C8H18N10S2 (P-1): theory against experiment

### Volume
| source | value | notes |
|---|---|---|
| r2SCAN+rVV10 | 8.98 Å³/atom | calculated |
| measured | 9.44 Å³/atom | 173 K, diffraction |